Calculated properties

[PET-OMat-S (machine-learned potential)] ZrCo7 (space group Fm-3m), on the lattice of ZrIr7: polycrystalline longitudinal sound velocity = 3.026 km/s, speed of sound (shear waves, polycrystal) = 1.895 km/s, Debye temperature from elastic constants = 251.4 K
[HSE06 hybrid DFT] C4 Cr2 Hf1 Ta1 (space group P2/m) (remark: not the ground state): polycrystalline longitudinal sound velocity = 7.069 km/s, speed of sound (shear waves, polycrystal) = 4.356 km/s, Debye temperature from elastic constants = 654.2 K
[MACE-MPA-0 (machine-learned potential)] Ru2 Sc1 (space group Fd-3m): polycrystalline longitudinal sound velocity = 5.798 km/s, speed of sound (shear waves, polycrystal) = 2.630 km/s, Debye temperature from elastic constants = 346.2 K
[SevenNet-l3i5 (machine-learned potential)] bcc Fe (space group Im-3m): polycrystalline longitudinal sound velocity = 4.704 km/s, speed of sound (shear waves, polycrystal) = 2.649 km/s, Debye temperature from elastic constants = 388.9 K; vs experiment: longitudinal speed of sound 5.81 km/s (polycrystal, 300 K), transverse speed of sound 3240 m/s (298 K, Armco iron), Debye temperature 470 K (compiled low-temperature limit)